- LiO4SbZn in #82: GGA-PBEsol (remark: doubtful: two programs disagree under PBEsol) mean lattice thermal conductivity at 300 K 6.757 W/(m K), lattice thermal conductivity across the c axis at 300 K 4.687 W/(m K), lattice thermal conductivity along the c axis at 300 K 10.90 W/(m K), mean lattice thermal conductivity at 300 K with a single isotope of each element 6.813 W/(m K)
- YIrPO in P4/nmm: rMS-RPBEl density of states within about 0.2 eV of the Fermi level 0.230 states/eV per atom
- BGa4NP4 in #160: r²SCAN lattice constant a 3.603 Å, lattice constant c 44.46 Å, density 4.262 g/cm³, mean distance to the nearest neighbour 2.124 Å
- Cs2TeI4Cl2 in I4/mmm: PET-MAD-S 1.6 (machine-learned potential) highest zone-centre vibration of the computed cell 244.3 cm⁻¹
- AlSiTe3 in #162: r2SCAN+rVV10+SOC volume 29.2 Å³ per atom
- Mg4SeTe3 in #160, -1.6% biaxial strain in the (0001) plane: GW (G0W0@r2SCAN) theoretical smallest direct gap 3.455 eV
- Mo3Ti5 in #123: r2SCAN-L formation energy -0.04 eV per atom
- Al6As2P3Sb in #8, on the lattice of Ga6P3SbAs2: HSEsol theoretical smallest direct gap 1.721 eV
- FLiPbTe in #129, at 6 GPa: r²SCAN lattice constant a 4.183 Å, lattice constant c 9.067 Å, density 7.552 g/cm³, mean distance to the nearest neighbour 2.589 Å, mean distance from the Li site to its 8 nearest neighbours 2.813 Å
- SnBr2 in C2/m: sX-LDA theoretical band gap 2.20 eV; vs lab value: SnBr2 (Pnma): band gap = 3.4 eV (powder, 300 K, diffuse reflectance)
- BaO3Zr in #140, +4.5% shear strain between [110] and [001]: GGA-PBEsol static dielectric constant 53.5; vs lab value: unstrained BaO3Zr (Pm-3m): static permittivity = 43 (ceramic, at 1 MHz)
- L12 CrPd3, +2.25% shear strain between [110] and [001]: PBEsol+DMFT (remark: not the ground state) largest lasting moment of a d shell in the paramagnet 4.286 μB, largest instantaneous moment of a d shell 4.382 μB
- Hf3Si2 in #127: GGA-PBEsol density of states within about 0.2 eV of the Fermi level 0.708 states/eV per atom
- Ba2Cd2Cu2S5 in #12: r²SCAN (remark: without LO-TO splitting) highest zone-center phonon 300 cm⁻¹
- Fe3Ni2Pt in #156: r²SCAN density 10.76 g/cm³, mean distance to the nearest neighbour 2.515 Å, lattice constant a 2.618 Å, lattice constant c 12.48 Å, mean distance from the Fe site to its 12 nearest neighbours 2.601 Å
- As2Mg2Sr in #139: PET-MAD-S 1.6 (machine-learned potential) volume 24.4 Å³ per atom
- Mg2Zn3S2Se3 in R3m: SOGGA theoretical band gap 1.56 eV
- NiTe in #166: HSE06+D3(BJ) volume 19.1 Å³ per atom; vs lab value: NiTe (P63/mmc): volume = 18.45 Å³/atom (diffraction)
- Co3NiMn4 in Im-3m: HSEsol volume 12.2 Å³ per atom
- CaSiF6 in Fm-3m: DD-r2SCANH theoretical smallest direct gap 14.33 eV
- BaINaO6Sr in #216: r²SCAN electron effective mass 0.50 electron masses
- Br2LiRb in #71, -1.5% uniaxial strain along [100]: r2SCAN+SOC energy relative to the unstrained cell 0.533 meV/atom, uniaxial stress, positive in tension -0.362 GPa
- Hf2S6Ti in #164, -1% biaxial strain in the (0001) plane: MACE-MPA-0+D3(BJ) (machine-learned potential) energy relative to the unstrained cell 2.361 meV/atom, mean in-plane stress, positive in tension -1.874 GPa
- B2InSeZr4 in #187: r²SCAN volume 18.7 Å³ per atom
- AlGaMgO4 in #74: HSE theoretical band gap 5.83 eV
- NiPtSi in #129: MACE-MPA-0 (machine-learned potential) shear modulus (Hill average) 42.28 GPa, Young's modulus (Hill average) 118.5 GPa, elastic constant C11 240.0 GPa, elastic constant C12 186.3 GPa, elastic constant C13 162.3 GPa, elastic constant C33 312.6 GPa
- Ge4Hf4PdPt3 in #215: OFR2 electron effective mass 0.87 electron masses
- CoFe2NiP4Pd4 in #121: MACE-MPA-0 (machine-learned potential) (remark: without LO-TO splitting) highest zone-center phonon 393 cm⁻¹
- AgI4Tl in #82, at 3 GPa: r2SCAN+D3(BJ)-ATM (remark: doubtful) mean electronic relative permittivity 7.014, long-wavelength refractive index (mean over directions) 2.648
- Hf2SSe2Te in #156: r2SCAN+D3(BJ) volume 26.1 Å³ per atom
- S2Sb2Se in #166, -2.25% biaxial strain in the (0001) plane, other dimensions held: PET-MAD-S 1.6+D3(BJ) (machine-learned potential) (remark: without LO-TO splitting) highest zone-center phonon 303 cm⁻¹
- CrIrTe in #63, +3.6% shear strain between [010] and [001]: GGA-PBEsol theoretical band gap 0.00 eV